DFT results

Within DFT-HSE06, Mn$_4$MgS$_3$Se$_2$ (space group R3m, No. 160) (in the unit cell of MgCd$_4$S$_3$Se$_2$) is found to have a largest spin moment on one atom of 4.658 μB. Within DFT-PBEsol, PtK$_2$C$_6$N$_6$ (space group P$\bar{3}$1m, No. 162) is found to have a volume of 21.2 Å³/atom. Experimentally, it has a volume of 21.02 Å³/atom (296 K, diffraction). Within RPA@r2SCAN, RuWTi$_2$N$_4$ (space group P$\bar{6}$m2, No. 187) is found to have a formation energy of -0.66 eV/atom. arsenic(III) telluride (space group C2/m, No. 12) was studied in PBEsol+D3(BJ), where its volume equals 25.8 Å³/atom.